{"formula": "copper iron sulfide CuFeS2", "sg": "I-42d, tetragonal", "xc": "HSE06", "theoretical least direct gap [eV]": 1.71, "measured": "CuFeS2 (I-42d): smallest direct gap = 0.76 eV (film, spectroscopic ellipsometry)"}
{"formula": "gallium niobium nitride GaNb3N6", "sg": "F222, orthorhombic", "xc": "r²SCAN", "volume [Å³/atom]": 11}